Calculated properties

Crystal; Space group; Theory; Remark; Result; experimental value
PtK₄Te₂; R-3m, No. 166; r2SCAN+rVV10; -; "lowest optical vibration at Γ 32 cm⁻¹; highest vibration at Γ, with the longitudinal shift 194 cm⁻¹"; -
AlPS₄; P-42c, No. 112; r2SCAN+rVV10; -; "density 2.14 g/cm³; energy above competing phases -16 meV/atom; cohesive energy 3.95 eV/atom"; -
Be₄IBrF₆; Cm, No. 8; DFT (r2SCAN); -; electronic permittivity by r2SCAN 2.23; -
Ti3B2N2; R-3m; DFT (r2SCAN); -; formation energy -1.55 eV/atom; -
RhAgRb₂I₆; P-3m1, No. 164; DFT (PBEsol); without LO-TO splitting; highest zone-center phonon frequency 209 cm-1; -
Rb₂Se₃; Cmc2₁, No. 36; r2SCAN+rVV10; -; volume 33.0 Å³/atom; volume = 34.02 Å³/atom (diffraction)
TiLu₂O₅; P-1, No. 2; DFT (r2SCAN); -; "electronic permittivity 4.49; lowest optical vibration at Γ 74 cm⁻¹; highest vibration at Γ, with the longitudinal shift 814 cm⁻¹; mean frequency of the polar vibrations 191 cm⁻¹"; -
BiF₄; Cmce, No. 64; r2SCAN+rVV10, from the optical spectrum; -; plasma energy of the free electrons 3.23 eV; -
MoScC₂; R-3m, No. 166; DFT (PBEsol); -; "logarithmic mean energy of the phonons that couple 25.7 meV; London penetration depth without defects 59 nm; coherence length without defects 22 nm; spread of the superconducting gap over the Fermi surface 47 %; product of λ and the phonons' mean square energy 1563 meV²"; -
Nb₂CaO₄; Pbcm, No. 57; DFT (r2SCAN); -; "Debye mean of the sound speeds 3.95 km/s; highest sound speed in any direction 8.32 km/s; lowest sound speed in any direction 2.00 km/s; acoustic impedance of a polycrystal 37.6 MRayl; least lattice thermal conductivity at 300 K by Cahill's model 1.20 W/(m K)"; -
Ga₃MgLiAs₄; P6₃mc, No. 186; HSE06+D3; -; calculated band gap 1.37 eV; -
YScCo4Si2B2; P4/mmm; DFT (r2SCAN); -; volume 12.6 Å³/atom; -
AlAgP₂S₆; C2, No. 5; DFT (r2SCAN); -; "density-of-states mass of the electrons 0.46 mₑ; electron mass in the lightest direction 0.35 mₑ; electron mass in the heaviest direction 0.92 mₑ; electrons' distance to the next band at their edge 1.04 eV; density-of-states mass of the holes 1.04 mₑ; hole mass in the lightest direction 0.52 mₑ"; -
CaAu2Al; P63/mmc; DFT (PBE); -; "density 9.04 g/cm³; energy above competing phases 6 meV/atom; cohesive energy 3.53 eV/atom; states at Fermi level 0.38 per eV per atom"; -
Si3Cl4F6; P-1; r2SCAN+rVV10 with independent particles and HSE06's gap, at 589 nm; -; "birefringence at 589 nm, if that lies below the direct gap 0.194; refractive index at 589 nm, if that lies below the direct gap 1.61"; -
high-pressure rhombohedral KClO₃; -; DFT (r2SCAN); -; "change of the mean refractive index with pressure 31.14 10⁻³ per GPa; largest stress-optic coefficient 9.2 per TPa; largest acousto-optic figure of merit for longitudinal sound 28.55 10⁻¹⁵ s³/kg"; -